Calculated properties

[PBE] marcasite-type RuSb2 (space group Pnnm): G_VRH = 77.84 GPa, Hill-averaged Young's modulus = 190.8 GPa, Hill-averaged Poisson ratio = 0.226, polycrystalline longitudinal elastic wave velocity v_l = 5.021 km/s, polycrystalline transverse sound velocity = 2.988 km/s, elastic Debye temperature θ_D = 352.1 K [observed: Debye temperature 359 K (single crystal, calorimetric, specific heat)]
[PET-OMat-S (machine-learned potential)] Al8C3Si3 (space group C2/m, No. 12): G_VRH = 32.67 GPa, Hill-averaged Young's modulus = 87.67 GPa, Hill-averaged Poisson ratio = 0.342, polycrystalline longitudinal elastic wave velocity v_l = 7.344 km/s, polycrystalline transverse sound velocity = 3.600 km/s, elastic Debye temperature θ_D = 479.5 K
[PBE] TiO2 (space group Fd-3m, No. 227): G_VRH = 17.52 GPa, Hill-averaged Young's modulus = 49.41 GPa, Hill-averaged Poisson ratio = 0.410, polycrystalline longitudinal elastic wave velocity v_l = 8.000 km/s, polycrystalline transverse sound velocity = 3.125 km/s, elastic Debye temperature θ_D = 362.4 K [observed: TiO2 (phase not stated): Poisson's ratio 0.28 (polycrystal, 298 K); TiO2 (rutile, P42/mnm): shear modulus 108.1 GPa, longitudinal speed of sound 9.2 km/s (polycrystal), transverse speed of sound 5.138 km/s (single crystal, 298 K, Hill average from single-crystal constants, ultrasonic pulse), Debye temperature 784.4 K (298 K, from elastic constants, Hill average of single-crystal elastic constants, ultrasonic pulse); TiO2 (tetragonal): Young's modulus 287 GPa (polycrystal, 293 K)]
[PBE+D3(BJ)] TiSn2S5Se (space group P3m1, No. 156): G_VRH = 24.97 GPa, Hill-averaged Young's modulus = 61.65 GPa, C11 = 129.3 GPa, C12 = 32.04 GPa, C13 = 14.00 GPa, C33 = 37.14 GPa
[PET-OMAD-S (machine-learned potential)] GaInSb2 (space group P3m1): G_VRH = 21.39 GPa, Hill-averaged Young's modulus = 55.24 GPa, C11 = 72.61 GPa, C12 = 32.24 GPa, C13 = 24.51 GPa, C33 = 89.49 GPa
[PBE] CdHgTe2 (space group P3m1): G_VRH = 12.70 GPa, Hill-averaged Young's modulus = 33.94 GPa, C11 = 52.88 GPa, C12 = 28.45 GPa, C13 = 21.50 GPa, C33 = 61.66 GPa
[PET-MAD-S 1.6 (machine-learned potential)] NbSi2C3 (space group P3m1): G_VRH = 112.7 GPa, Hill-averaged Young's modulus = 285.5 GPa, C11 = 384.5 GPa, C12 = 86.70 GPa, C13 = 119.3 GPa, C33 = 425.3 GPa
[MACE-MPA-0 (machine-learned potential)] CSi2O6 (space group C2, No. 5): G_VRH = 68.37 GPa, Hill-averaged Young's modulus = 163.5 GPa
[MEAM (force field)] Fe3Co4Ni5 (space group P2/m, No. 10): G_VRH = 89.88 GPa, Hill-averaged Young's modulus = 235.0 GPa, Hill-averaged Poisson ratio = 0.307, polycrystalline longitudinal elastic wave velocity v_l = 6.141 km/s, polycrystalline transverse sound velocity = 3.240 km/s, elastic Debye temperature θ_D = 481.2 K
[SevenNet-l3i5 (machine-learned potential)] Ga2AlSb3 (space group P3m1, No. 156): G_VRH = 16.93 GPa, Hill-averaged Young's modulus = 43.03 GPa, C11 = 55.81 GPa, C12 = 20.01 GPa, C13 = 17.58 GPa, C33 = 60.04 GPa
[PET-OMat-S (machine-learned potential)] Hf2Zr2C3N (space group R-3m, No. 166): G_VRH = 164.6 GPa, Hill-averaged Young's modulus = 398.8 GPa, C11 = 447.2 GPa, C12 = 117.9 GPa, C13 = 127.3 GPa, C33 = 433.4 GPa
[MACE-MPA-0 (machine-learned potential)] Zn3PAs (space group Cmme, No. 67): G_VRH = 16.17 GPa, Hill-averaged Young's modulus = 45.04 GPa, Hill-averaged Poisson ratio = 0.393, polycrystalline longitudinal elastic wave velocity v_l = 4.249 km/s, polycrystalline transverse sound velocity = 1.786 km/s, elastic Debye temperature θ_D = 222.3 K
[PET-MAD-S 1.6 (machine-learned potential)] YHfC2 (space group R-3m, No. 166): G_VRH = 106.0 GPa, Hill-averaged Young's modulus = 255.6 GPa, C11 = 279.0 GPa, C12 = 70.00 GPa, C13 = 82.06 GPa, C33 = 277.8 GPa
[PBE] wurtzite MgSe: G_VRH = 15.88 GPa, Hill-averaged Young's modulus = 42.67 GPa, C11 = 68.38 GPa, C12 = 37.40 GPa, C13 = 31.76 GPa
[EAM (force field)] FePtPd (space group P3m1) (remark: not the ground state): G_VRH = 62.76 GPa, Hill-averaged Young's modulus = 171.4 GPa, C11 = 333.3 GPa, C12 = 180.7 GPa, C13 = 142.3 GPa, C33 = 315.9 GPa
[PBEsol] MgTe (space group F-43m, No. 216): G_VRH = 11.65 GPa, Hill-averaged Young's modulus = 31.59 GPa, C11 = 45.72 GPa, C12 = 31.81 GPa, C44 = 16.47 GPa
[PET-OMat-S (machine-learned potential)] Ru3Si2 (space group P-6m2, No. 187): G_VRH = 14.61 GPa, Hill-averaged Young's modulus = 42.88 GPa, C11 = 270.2 GPa, C12 = 245.6 GPa, C13 = 142.4 GPa, C33 = 363.8 GPa
[PBEsol] AgTlTe (space group Pnma, No. 62): G_VRH = 12.05 GPa, Hill-averaged Young's modulus = 33.24 GPa, Hill-averaged Poisson ratio = 0.380, polycrystalline longitudinal elastic wave velocity v_l = 2.615 km/s, polycrystalline transverse sound velocity = 1.152 km/s
[PET-OMAD-S+D3(BJ) (machine-learned potential)] BiSbSe3 (space group R3m): G_VRH = 24.97 GPa, Hill-averaged Young's modulus = 64.10 GPa, C11 = 81.50 GPa, C12 = 27.22 GPa, C13 = 39.30 GPa, C33 = 69.98 GPa
[SevenNet-0 (machine-learned potential)] Co3Cu4Ti (space group P3m1, No. 156): G_VRH = 30.87 GPa, Hill-averaged Young's modulus = 85.52 GPa, C11 = 179.8 GPa, C12 = 117.1 GPa, C13 = 74.46 GPa, C33 = 225.4 GPa
[EAM (force field)] L12 MgAg3: G_VRH = 21.10 GPa, Hill-averaged Young's modulus = 58.42 GPa, C11 = 96.67 GPa, C12 = 78.31 GPa, C44 = 36.44 GPa, Hill-averaged Poisson ratio = 0.385
[SevenNet-0 (machine-learned potential)] Rb2ZnSeSO6 (space group R-3m, No. 166): G_VRH = 7.36 GPa, Hill-averaged Young's modulus = 20.91 GPa, C11 = 74.00 GPa, C12 = 65.91 GPa, C13 = 19.24 GPa, C33 = 59.24 GPa
[PET-OMat-S (machine-learned potential)] Zn2NiO3 (space group P-3m1, No. 164), on the lattice of Mn2NiO3: G_VRH = 40.95 GPa, Hill-averaged Young's modulus = 109.8 GPa, C11 = 204.2 GPa, C12 = 81.70 GPa, C13 = 58.98 GPa, C33 = 222.9 GPa
[PET-OMAD-S (machine-learned potential)] Al3PAs2 (space group P3m1, No. 156): G_VRH = 37.80 GPa, Hill-averaged Young's modulus = 96.55 GPa, C11 = 130.6 GPa, C12 = 47.46 GPa, C13 = 38.64 GPa, C33 = 138.9 GPa
[GFN1-xTB (tight binding)] Ge3C5 (space group P-43m, No. 215): G_VRH = 142.4 GPa, Hill-averaged Young's modulus = 350.0 GPa, C11 = 367.4 GPa, C12 = 138.8 GPa, C44 = 165.0 GPa, Hill-averaged Poisson ratio = 0.229
[PBEsol] InGaAlP3 (space group P3m1, No. 156), on the lattice of InGaAlAs3: G_VRH = 38.44 GPa, Hill-averaged Young's modulus = 89.81 GPa, C11 = 99.79 GPa, C12 = 19.69 GPa, C13 = 13.83 GPa
[PBEsol] ZrO2 (space group Pca21): G_VRH = 104.2 GPa, Hill-averaged Young's modulus = 268.0 GPa, energy difference ΔE with respect to the P21/c phase = 17.60 meV atom⁻¹, Hill-averaged Poisson ratio = 0.286, polycrystalline longitudinal elastic wave velocity v_l = 7.559 km/s [observed: ZrO2 (monoclinic, P21/c): shear modulus 97 GPa (polycrystal, extrapolated to zero porosity), Poisson's ratio 0.3 (ceramic); ZrO2 (phase not stated): Young's modulus 210 GPa (approximate), longitudinal speed of sound 7020 m/s (ceramic, sample density 5.70 g/cm3)]
[rVV10] B2NP (space group P-6m2, No. 187): G_VRH = 39.44 GPa, Hill-averaged Young's modulus = 103.0 GPa, C11 = 414.1 GPa, C12 = 224.5 GPa, C13 = -0.06 GPa, C33 = 33.98 GPa
[GFN1-xTB (tight binding)] ordered InP0.2As0.8 (space group I-4, No. 82): G_VRH = 15.85 GPa, Hill-averaged Young's modulus = 43.41 GPa, C11 = 72.76 GPa, C12 = 44.54 GPa, C13 = 48.61 GPa, C33 = 69.48 GPa
[PET-OMat-S (machine-learned potential)] Sc5In2N7 (space group C2/m, No. 12), C2/m order with 38% unlike pairs: G_VRH = 117.0 GPa, Hill-averaged Young's modulus = 288.7 GPa
[r²SCAN] cubic perovskite BaTiO3, at 4 GPa, started as Pm-3m: G_VRH = 126.7 GPa, Hill-averaged Young's modulus = 313.4 GPa, C11 = 347.0 GPa, C12 = 124.5 GPa, C44 = 138.1 GPa [observed: BaTiO3 (P4mm) at ambient pressure: shear modulus 38 GPa (ceramic, 298 K, about 99% dense, ultrasonic); BaTiO3 (cubic, Pm-3m) at ambient pressure: Young's modulus 120 GPa (ceramic, above Tc), C11 214 GPa, C12 140 GPa, C44 119 GPa]
[Tersoff (force field)] zinc-blende SiGe (space group F-43m): G_VRH = 56.96 GPa, Hill-averaged Young's modulus = 140.1 GPa, energy difference ΔE with respect to the P3m1 phase = -0.92 meV atom⁻¹